DFT results

[M08-HX] Sn3GeO5 [#4], neutral O-site vacancy (site 4 of 5), supercell size: 36 atoms: calculated maximum bandgap in the neighbourhood of the Fermi energy = 4.292 eV, calculated gap between the highest occupied and lowest unoccupied levels = 4.292 eV
[PBEsol0] Ag3PS4 [#31], Nb dopant on an Ag site (site 1 of 2), 1/12 substitution: calculated maximum bandgap in the neighbourhood of the Fermi energy = 1.935 eV, calculated gap between the highest occupied and lowest unoccupied levels = 1.935 eV; vs observed: undoped Ag3PS4 (Pmn21): optical gap = 2.43 eV (at room temperature, by diffuse reflectance)
[HSE06] Sn5PbSiO8 [#115], intermediate defect pair: calculated maximum bandgap in the neighbourhood of the Fermi energy = 2.050 eV, calculated gap between the highest occupied and lowest unoccupied levels = 2.050 eV
[HISS] LaCrS3 [Pnma]: calculated maximum bandgap in the neighbourhood of the Fermi energy = 1.035 eV, calculated gap between the highest occupied and lowest unoccupied levels = 1.035 eV, largest atomic spin magnetic moment = 3.006 μB
[HSE06] CaYSe2F [#129], neutral Se-site vacancy (next to 1 Y), supercell size: 30 atoms: calculated maximum bandgap in the neighbourhood of the Fermi energy = 0.520 eV, calculated gap between the highest occupied and lowest unoccupied levels = 0.000 eV
[HISS+SOC] BiIn3Sb2Te9 [#1], neutral Bi-on-In antisite defect (site 3 of 3), supercell size: 30 atoms: calculated maximum bandgap in the neighbourhood of the Fermi energy = 0.327 eV, calculated gap between the highest occupied and lowest unoccupied levels = 0.327 eV
[r2SCAN] SnGe3Si6 [#44]: calculated maximum bandgap in the neighbourhood of the Fermi energy = 0.265 eV, calculated gap between the highest occupied and lowest unoccupied levels = 0.265 eV
[DD-RSH-CAM] YGe2TaO8 [#119], neutral Ge-site vacancy (site 2 of 2), supercell size: 36 atoms: calculated maximum bandgap in the neighbourhood of the Fermi energy = 5.199 eV, calculated gap between the highest occupied and lowest unoccupied levels = 5.199 eV
[GAM] Pb8Sn2S5Se5 [#2]: calculated maximum bandgap in the neighbourhood of the Fermi energy = 0.276 eV, calculated gap between the highest occupied and lowest unoccupied levels = 0.276 eV
[HSE06] GaAlBP3 [#156], neutral P-site vacancy (site 1 of 6), supercell size: 48 atoms: calculated maximum bandgap in the neighbourhood of the Fermi energy = 0.256 eV, calculated gap between the highest occupied and lowest unoccupied levels = 0.256 eV, net spin magnetization integrated over the cell = 1 μB, largest atomic spin magnetic moment = 0.351 μB
[HSE06] Ag2CuAsS4 [#82], Au dopant on an Ag site (site 1 of 2), 1/8 substitution (remark: doubtful): calculated maximum bandgap in the neighbourhood of the Fermi energy = 1.404 eV
[HSE06] Ga4AlP2Sb3 [R3m], Cd substituting for Ga (site 3 of 4), 1 in 16: calculated maximum bandgap in the neighbourhood of the Fermi energy = 0.406 eV, calculated gap between the highest occupied and lowest unoccupied levels = 0.000 eV
[N12-SX] InN [#216]: calculated maximum bandgap in the neighbourhood of the Fermi energy = 0.664 eV, calculated gap between the highest occupied and lowest unoccupied levels = 0.664 eV; vs observed: band gap = 0.61 eV (zincblende, direct)
[PBEsol] AlB4P3As2 [R3m], O substituting for P (site 1 of 3), 1 in 12: calculated maximum bandgap in the neighbourhood of the Fermi energy = 0.242 eV, calculated gap between the highest occupied and lowest unoccupied levels = 0.000 eV
[HSE06] AgAlS2 [#156], Sn dopant on an Al site, 1/9 substitution: calculated maximum bandgap in the neighbourhood of the Fermi energy = 1.781 eV, calculated gap between the highest occupied and lowest unoccupied levels = 0.000 eV; vs observed: undoped AgAlS2 (chalcopyrite, I-42d): band gap = 3.13 eV
[HSE06] monoclinic Gd2O3 [C2/m], Sc substituting for Gd (site 1 of 3), 1 in 12: calculated maximum bandgap in the neighbourhood of the Fermi energy = 5.100 eV, calculated gap between the highest occupied and lowest unoccupied levels = 5.100 eV, net spin magnetization integrated over the cell = 77 μB, largest atomic spin magnetic moment = 6.938 μB; vs observed: Gd2O3 (C2/m): optical gap = 5.1 eV (roughly, at an unstated temperature, by electron energy-loss spectroscopy, on a thinned polycrystal)
[HSE06] Mg2SnZnO4 [#6], Li dopant on a Mg site (site 2 of 2), 6.25% Li doping: calculated maximum bandgap in the neighbourhood of the Fermi energy = 1.821 eV, calculated gap between the highest occupied and lowest unoccupied levels = 0.000 eV
[HSE06] Cd6SSe3Te2 [#6]: calculated maximum bandgap in the neighbourhood of the Fermi energy = 0.944 eV, calculated gap between the highest occupied and lowest unoccupied levels = 0.944 eV
[CAM-B3LYP] Al8PAs7 [#146], neutral As-on-Al antisite defect (site 4 of 4), supercell size: 64 atoms: calculated maximum bandgap in the neighbourhood of the Fermi energy = 3.494 eV, calculated gap between the highest occupied and lowest unoccupied levels = 3.494 eV
[r2SCAN] CaO4Cl2, neutral Ca-site vacancy in a sheet, supercell size: 28 atoms: calculated maximum bandgap in the neighbourhood of the Fermi energy = 3.219 eV, calculated gap between the highest occupied and lowest unoccupied levels = 0.000 eV
[HSE06] CaMnGe2O7 [#5], neutral Ar in an interstitial position, supercell size: 33 atoms (remark: doubtful: the cell, or its vacuum, may be too small for this result): calculated maximum bandgap in the neighbourhood of the Fermi energy = 2.875 eV, calculated gap between the highest occupied and lowest unoccupied levels = 2.875 eV
[GW (G0W0@r²SCAN)] Cd2Zn4STe5 [#1], neutral S-on-Te antisite defect (site 4 of 5), supercell size: 24 atoms: calculated maximum bandgap in the neighbourhood of the Fermi energy = 1.901 eV, calculated gap between the highest occupied and lowest unoccupied levels = 1.901 eV
[LDA] GaAl3As4 [#160]: calculated maximum bandgap in the neighbourhood of the Fermi energy = 1.086 eV, calculated gap between the highest occupied and lowest unoccupied levels = 1.086 eV; vs observed: Ga0.25Al0.75As (alloy, F-43m): band gap = 2.0 eV (300 K, indirect, Schottky barrier photoresponse)
[B3PW91] CaAlTaO5 [C2/c], Ge substituting for Al, 1 in 4 (remark: doubtful: the moment doesn't fit the electron count, so bands are partly filled on this k-mesh): calculated maximum bandgap in the neighbourhood of the Fermi energy = 5.132 eV, calculated gap between the highest occupied and lowest unoccupied levels = 0.000 eV, net spin magnetization integrated over the cell = 0.500 μB, largest atomic spin magnetic moment = 0.103 μB